DFT results

Nb6GaSn [Pm-3, No. 200]
functional: DFT-PBEsol
remark: doubtful: the k-mesh, or the interpolation on it, may be too coarse
DOS within ~0.2 eV of E_F: 1.572 states/eV per atom

akimotoite (magnesium metasilicate), at 2.5 GPa
functional: DFT-r2SCAN
cell parameter a: 4.715 angstrom
lattice constant c: 13.47 angstrom
density ρ: 3.857 g/cm3
average nearest-neighbor distance: 1.804 angstrom
measured: MgSiO3 (ilmenite type, R-3) at ambient pressure: a = 4.728, c = 13.559 Å; MgSiO3 (ilmenite, R-3) at ambient pressure: density = 3813 kg/m³, or 3.813 g/cm³

MnFeP2Te6, 2D sheet
functional: DFT-HSE06
maximum spin magnetic moment on a single atom: 4.221 Bohr magnetons

CdZnSSe [R3m, No. 160]
functional: DFT-PBE
E_form: -0.63 eV/atom

MgSb2O6 [P42/mnm], +1.5% biaxial strain in the (001) plane
functional: PBE0@PBE
theoretical E_g^dir: 3.328 eV
measured: unstrained MgSb2O6 (P42/mnm): optical gap = 4.05 eV (the middle of three measurements from 3.86 to 4.3 eV, at an unstated temperature)

BaSnP2O8 [C2/m], -4.5% uniaxial strain along [010]
functional: vdW-DF-C09
volume per atom: 13.6 Å3/atom
measured: unstrained BaSnP2O8 (C2/m): volume = 14.13 Å³/atom (293 K, diffraction)

SbGa2P3 [I-4m2, No. 119]
functional: PBE+SOC
DOS within ~0.2 eV of E_F: 0.412 states/eV per atom

HfNb4C5 [R-3m, No. 166], +2.4% biaxial strain in the (0001) plane
functional: DFT-PBE
volume per atom: 11.9 Å3/atom

gadolinium oxybromide (GdOBr) [P4/nmm, No. 129], -3% biaxial strain in the (001) plane, other dimensions held
functional: DFT (LDA)
maximum spin magnetic moment on a single atom: 6.870 Bohr magnetons

PbSnCTe [R3m, No. 160], +1% uniaxial strain along [11-20]
functional: rev-vdW-DF2
volume per atom: 25.2 Å3/atom

Ti2NiAl5 [P2], at 8 GPa
functional: DFT-PBEsol
volume per atom: 14.1 Å3/atom

Al2B3N4P [Imm2, No. 44], +1.12% shear strain between [001] and [100]
functional: DFT-PBE
remark: doubtful
static dielectric constant: 10.9

Ti2N2FBr [Pmm2, No. 25]
functional: PBE+D3(BJ)
volume per atom: 14.8 Å3/atom

lutetium chromite (LuCrO3) [Pnma, No. 62], at 3 GPa
functional: DFT-PBEsol
remark: not the ground state
cell parameter a: 5.478 angstrom
unit cell dimension b: 7.386 angstrom
lattice constant c: 5.095 angstrom
density ρ: 8.859 g/cm3
average nearest-neighbor distance: 2.001 angstrom
maximum first-shell Lu–neighbour separation r_max: 2.604 angstrom
measured: LuCrO3 (orthorhombic perovskite (GdFeO3 type), Pnma): a = 5.502, b = 7.481, c = 5.179 Å (295 K, Pnma setting, neutron powder diffraction, on the paper's own axes)

zinc tin nitride (ZnSnN2) [Pmc21, No. 26]
functional: DFT-r2SCAN
volume per atom: 13.5 Å3/atom

LuHf2TaO8 [I-4, No. 82]
functional: DFT-PBE
electron band mass: 1.87 m_e

CuH4NiO4 [P-1, No. 2]
functional: r2SCAN+rVV10
maximum spin magnetic moment on a single atom: 1.688 Bohr magnetons

ScInAlN3 [Imm2], -1.5% uniaxial strain along [001], other dimensions held
functional: SevenNet-l3i5 (machine-learned potential)
strain energy per atom: 2.813 meV/atom
uniaxial stress σ (positive in tension): -5.514 GPa

TiSnSe4, 2D sheet
functional: DFT-r2SCAN
work function φ: 5.97 eV

lithium antimonide (Li3Sb) [P4/mmm, No. 123]
functional: DFT-PBEsol
volume per atom: 17.9 Å3/atom
measured: Li3Sb (Fm-3m): volume = 17.64 Å³/atom (diffraction)

MgZn3O4 [P3m1], -2.4% biaxial strain in the (11-20) plane
functional: rigid-ion Morse (force field)
lowest optical phonon frequency at Γ (imaginary shown as negative): 78.68 1/cm

Rb2AuInBr6 [Fm-3m], on the lattice of Rb2AuInI6
functional: DFT-HSE06
theoretical E_g^dir: 0.253 eV

rubidium aluminate (RbAlO2) [Fd-3m, No. 227]
functional: DFT (LDA)
electron band mass: 0.38 m_e

HfZrMo4N6 [P312, No. 149]
functional: PET-OMAD-S (machine-learned potential)
incompressibility: 307 GPa

zirconium diselenide (ZrSe2), 2D sheet
functional: DFT-r2SCAN
electron affinity (EA): 5.11 eV

ZrTi5N6 [C2/m, No. 12], +2.4% uniaxial strain along [100]
functional: GFN1-xTB (tight binding)
strain energy per atom: 5.075 meV/atom
uniaxial stress σ (positive in tension): 6.730 GPa

ZnZr2NiIn [Cmmm, No. 65]
functional: DFT-PBE
DOS within ~0.2 eV of E_F: 0.594 states/eV per atom

HfMoN2 [P-3m1]
functional: DFT-PBE
remark: doubtful
mean magnitude of the group velocity on the Fermi surface: 3.458 10⁵ m/s

Ga4Te2SeS [P3m1, No. 156], P3m1 order with 0% unlike pairs
functional: DFT (LDA)
energy difference ΔE with respect to the P3m1 arrangement having 25% dissimilar-atom pairs: 0.055 meV/atom

1T-tin diselenide [P-3m1, No. 164], +3.6% shear strain between [1-100] and [0001]
functional: r2SCAN+D3(BJ)
remark: doubtful
hole effective mass (harmonic mean over directions): 0.966 m_e

vanadium(V) oxyfluoride (VOF3) [P21/c, No. 14], -0.75% biaxial strain in the (010) plane
functional: PBE+D3(BJ)
cell parameter a: 4.815 angstrom
unit cell dimension b: 12.58 angstrom
lattice constant c: 4.755 angstrom
density ρ: 2.984 g/cm3
average nearest-neighbor distance: 1.713 angstrom
min. V–1NN distance: 1.572 angstrom
measured: VOF3 (P21/c): a = 5.569, b = 5.007, c = 9.341 Å (single crystal, single-crystal X-ray diffraction, on the paper's own axes); unstrained VOF3 (phase not stated): density = 2.459 g/cm³ (293 K, pycnometry)

NaCl-type strontium telluride, -2.4% biaxial strain in the (111) plane
functional: DFT-PBEsol
cell parameter a: 6.551 angstrom
density ρ: 5.091 g/cm3
average nearest-neighbor distance: 3.276 angstrom
min. Te–1NN distance: 3.276 angstrom
maximum first-shell Te–neighbour separation r_max: 3.276 angstrom
strain perpendicular to the (111) plane: 2.214 %
measured: unstrained SrTe (rock-salt (B1), Fm-3m): a = 6.659 Å; unstrained SrTe (rock-salt, Fm-3m): density = 4.83 g/cm³